Benchmark for Li2AuGa (F-43m)

Volume. Calculations give 14.47 Å³/atom with MS2, 15.18 Å³/atom with MACE-MPA-0 (machine-learned potential), 15.16 Å³/atom with GGA-PBE, 14.08 Å³/atom with DFT-LDA, 15.18 Å³/atom with optB88-vdW, 14.48 Å³/atom with GGA-PBEsol, 15.25 Å³/atom with CHGNet 0.3.0 (machine-learned potential), 15.17 Å³/atom with PET-OMat-S (machine-learned potential), 13.94 Å³/atom with PBEsol+D3(BJ), 14.69 Å³/atom with r²SCAN, 15.5 Å³/atom with BEEF-vdW, 14.5 Å³/atom with r2SCAN+rVV10, 14.81 Å³/atom with optB86b-vdW and 14.44 Å³/atom with PET-OMAD-S (machine-learned potential). Measurements give 14.81 Å³/atom (diffraction).

Lattice constant a. Calculations give 6.164 Å with r²SCAN, 6.139 Å with GGA-PBEsol and 6.254 Å with GGA-PBE. Measurements give 6.188 Å.